H6Si2O (P212121): theory against experiment

Volume: calculated: r2SCAN+rVV10 11.75 Å³/atom | expt.: 13.08 Å³/atom (diffraction)